Calculations on the (100) surface of CoNi4 (space group I4/m) (8.2 Å film) with DFT-HSE06 yield a computed energy gap of 0.00 eV.
With DFT-PBEsol, we obtain for Fe3Co2Ni2 (space group R3m) a computed energy gap of 0.00 eV.
Calculations on a sheet of W2ReMoS6Se2 with DFT-HSE06 yield a computed energy gap of 0.00 eV.
With HSE12s, we obtain for the (110) surface of Fr3IrF6 (space group Fm-3m) (10.2 Å film) a computed energy gap of 3.24 eV.
With DFT-PBEsol, we obtain for BaCu2Te2 (space group Pnma) a computed energy gap of 0.42 eV.
With DFT-HSE06, we obtain for Mg5S3TeSe (space group Imm2) a computed energy gap of 1.63 eV.
With DFT-HSE06, we obtain for Au3Ga2Al (space group Pmmn) a computed energy gap of 0.00 eV.
Calculations on the (001) LaSn surface (space group Cmcm) (13.2 Å film) with DFT-HSE06 yield a computed energy gap of 0.00 eV.
With DFT-PBEsol, we obtain for IrRh2Co3Ni2 (space group C2/m) a computed energy gap of 0.00 eV.
Calculations on the (100) surface of CdHgSSe (space group Pmn21) (8.5 Å film) with DFT-PBEsol yield a computed energy gap of 1.21 eV.
Calculations on the (010) KNa2P surface (space group Pmmn) (12.8 Å film) with DFT-HSE06 yield a computed energy gap of 0.91 eV.
Calculations on the (100) BaPt2Al2 surface (space group P4/nmm) (8.9 Å film) with DFT-HSE06 yield a computed energy gap of 0.00 eV.
With HISS, we obtain for a thin (11-20)-oriented layer of Mg3Pd (about 12 Å thick, with Au for the outermost Mg) a computed energy gap of 0.00 eV.
With DFT-HSE06, we obtain for Zr2Ni2InSb (space group I-42d) a computed energy gap of 0.58 eV.
With evGW0@r²SCAN, we obtain for TeSe2 (space group C2) a computed energy gap of 1.49 eV.
With DFT-HSE06, we obtain for CeY2In3 (space group P4/mmm) a computed energy gap of 0.00 eV.
With SCAN0, we obtain for ordered Mg0.25Cd0.75O (space group Cmmm) a computed energy gap of 2.32 eV.
Calculations on the (110) La4PdAg3 surface (space group P4/mmm) (7.9 Å film) with AM05 yield a computed energy gap of 0.00 eV.
With GW (G0W0 from r²SCAN), we obtain for the (101) alpha-cristobalite silicon dioxide surface (8.2 Å film) a computed energy gap of 9.31 eV. Measurements on bulk SiO2 (amorphous) find a band gap of 8.9 eV (approximate).
Calculations on the (10-10) IrRh2NiAl4 surface (space group R-3m) (4.8 Å film) with DFT-HSE06 yield a computed energy gap of 0.00 eV.
Calculations on a two-dimensional crystal of Sc2Bi2Sb2Te9 (space group Cm) (2 layers) with rVV10 yield a computed energy gap of 0.76 eV.
With DFT-r2SCAN, we obtain for SnAgAuInBi (space group P3m1) a computed energy gap of 0.00 eV.
Calculations on the (110) YTaN2O surface (space group Pnma) (9.2 Å film) with DFT-PBEsol yield a computed energy gap of 1.84 eV. Experiment gives bulk YTaN2O (alloy, Pnma) a band gap of 2.1 eV (diffuse reflectance).
Calculations on the (11-20) CaScCu2Ga2 surface (space group P-3m1) (6.4 Å film) with DFT-HSE06 yield a computed energy gap of 0.00 eV.